Simulation summary

HISS gives FrTlCl3 (110) in Fm-3m (slab thickness = 11.7 Å) a CBM depth below vacuum of 4.68 eV.

PBEsol+SOC predicts that CrMnRuSb (110) in F-43m (slab thickness = 4.3 Å) (remark: doubtful: the cells may be in different spin or electronic states, so their differences needn't come from the stated change) has a magnetic moment of 1.96 μB per atom.

HSE06 hybrid DFT predicts that Fe7Co2 (10-10) in P-3m1 (slab thickness = 6.9 Å) has a calculated band gap of 0.00 eV.

MACE-MPA-0 (machine-learned potential) predicts that a neutral Y vacancy (site 3 of 3) in Y5CS5 in P-1 (relative to the pure elements, supercell of 33 atoms) has an E_f of 4.18 eV.

r2SCAN+D3(BJ) gives a neutral S vacancy (site 3 of 4) in SnPt2S4Se2 in P3m1 (relative to the pure elements, supercell of 36 atoms) an E_f of 1.91 eV.

vdW-DF-cx predicts that a Cu substitutional on Mg in MgZrSb2 in P-3m1 (substituted fraction x = 1/9) (remark: doubtful: it includes the strain energy of another functional's geometry) has a substitutional energy of 1.17 eV.

PET-OMat-S (machine-learned potential) predicts that BaSrCdPBi (110) in Cmc21 (slab thickness = 13.3 Å) has a γ_surf of 0.56 J/m².

PBEsol+DMFT gives a neutral Y vacancy in Y3Fe4Ga4 in I-42m (33-atom cell) a max. long-lived d moment (PM state) of 1.202 μB and a largest unscreened (instantaneous) d-shell local moment of 2.100 μB.

BEEF-vdW predicts that a Ti substitutional on Ca (next to 6 As and 6 Cu) in Ca3Cu2Ni2As4 in P-3m1 (substituted fraction x = 1/9) has a mean density of states in a window of roughly ±0.4 eV centred on E_F of 0.469 states/eV per atom, a degree of spin polarisation around E_F of 18.35 %, a total magnetic moment per cell of 1.313 μB and a maximum spin magnetic moment on a single atom of 1.130 μB.

r2SCAN meta-GGA predicts that a Pt substitutional on Pd in CaMgPd2Si2 in P-3m1 (substituted fraction x = 1/18) has a unit-cell edge length a of 4.241 Å, a unit-cell edge length c of 6.994 Å, an average distance from the dopant site to its 7 nearest neighbors of 2.617 Å and a change in cell volume per atom of -0.039 %.

HSE06 hybrid DFT predicts that ordered Cd0.8Zn0.2Te (010) in Cm (slab thickness = 9.0 Å) has a CBM depth below vacuum of 3.52 eV.

DFT (PBEsol) predicts that Mg3SiO in Imma has a heat of formation of -1.07 eV/atom.

r2SCAN+rVV10 gives an Ag substitutional on Cu in PtCuTe4 in P2/m (substituted fraction x = 1/8) a mean density of states in a window of roughly ±0.4 eV centred on E_F of 0.492 states/eV per atom.

PET-OMAD-S (machine-learned potential) predicts that SrAgBi (001) in P4/nmm (slab thickness = 7.5 Å) has a γ_surf of 0.24 J/m².

HSE06 hybrid DFT predicts that Hf2ZrZnP in Cmc21 has a mean density of states in a window of roughly ±0.4 eV centred on E_F of 0.538 states/eV per atom.

SCAN+rVV10 predicts that a slab cut parallel to the (001) plane of V2W5 (≈14-Å-thick layer, film plane {310} in the underlying cubic frame, outermost W exchanged for Ta) has an electron work function of 3.79 eV.

HSE06 hybrid DFT predicts that NbRuRhAl (110) in P4mm (slab thickness = 4.2 Å) has an electron work function of 4.52 eV.

r2SCAN meta-GGA predicts that a Sb substitutional on Fe (next to 8 Fe) in Fe11Si5 in Pm-3m (substituted fraction x = 1/22) has a mean density of states in a window of roughly ±0.4 eV centred on E_F of 0.569 states/eV per atom, a degree of spin polarisation around E_F of 28.51 %, a total magnetic moment per cell of 21.78 μB and a maximum spin magnetic moment on a single atom of 2.919 μB.

MACE-MPA-0+D3(BJ) (machine-learned potential) predicts that HgO in C2 has an average volume per atom of 16.8 Å^3/atom. When HgO (Imm2) is measured, the volume is 16.13 Å³/atom (diffraction).

r2SCAN meta-GGA gives a neutral Hf vacancy in HfZr3Co4 in Pmmm (32-atom cell, from the pure elements) an E_f of 1.14 eV.

DFT (PBEsol) gives the neutral H interstitial in Ba2FeBiO6 in I4/mmm (relative to the pure elements, supercell of 30 atoms) (remark: not the ground state) an E_f of -0.47 eV.

HSE06 hybrid DFT predicts that TaMoN (010) in Cm (slab thickness = 5.9 Å) (remark: doubtful: the cells may differ in a second way, such as a distortion that only some of them made, so their differences needn't come from the stated change) has an electron work function of 3.16 eV.

DFT-LDA gives a Sn substitutional on Ge in InGeO3 in P-31m (substituted fraction x = 1/6) a calculated largest E_g near the Fermi energy of 1.134 eV and a calculated gap between the highest occupied and lowest unoccupied levels of 1.134 eV.

HSE06 hybrid DFT predicts that a neutral Au vacancy in Sr2AuZn3 in Fmmm (36-atom supercell) has a mean density of states in a window of roughly ±0.4 eV centred on E_F of 0.527 states/eV per atom.

r2SCAN meta-GGA gives neutral Rh on the Ni site in RhPtNi2Ge2 in P4mm (24-atom supercell) an average outward relaxation of the first-neighbor shell around the defect of 0.043 Å and a max. displacement of host atoms of 0.064 Å.

r2SCAN meta-GGA predicts that a neutral Al vacancy (next to 1 As and 3 Sb) in GaAl2AsSb2 in Cm (relative to the pure elements, supercell of 36 atoms) has an E_f of 3.14 eV.

rev-vdW-DF2 gives AgGaP2Se4S2 in C2 a median energy of optical transitions of 4.050 eV and a mixing energy relative to AgGaP2S6 and AgGaP2Se6 in the C2 structure of 2.779 meV per atom.

HSEsol gives the (110) surface of CoNi4Al5 in C2/m (7.6 Å film) an electron work function of 4.57 eV.

r2SCAN meta-GGA predicts that a neutral P vacancy in UNi2P2 in I4/mmm (relative to the pure elements, supercell of 25 atoms) (remark: doubtful) has an E_f of 2.43 eV.

optB88-vdW gives the (010) surface of Ti2TaRu3 in Cmmm (19.5 Å film) an electron work function of 4.25 eV.

DFT (PBEsol) gives a neutral Ge vacancy (next to 6 Fe and 3 Mn) in MnFeGe in P-62m (27-atom supercell) an average outward relaxation of the first-neighbor shell around the defect of -0.202 Å and a max. displacement of host atoms of 0.816 Å.

HSE06 hybrid DFT predicts that a neutral Te vacancy (site 4 of 4) in CdZn6Se3Te4 in R3m (42-atom supercell) has a calculated largest E_g near the Fermi energy of 0.719 eV and a calculated gap between the highest occupied and lowest unoccupied levels of 0.719 eV.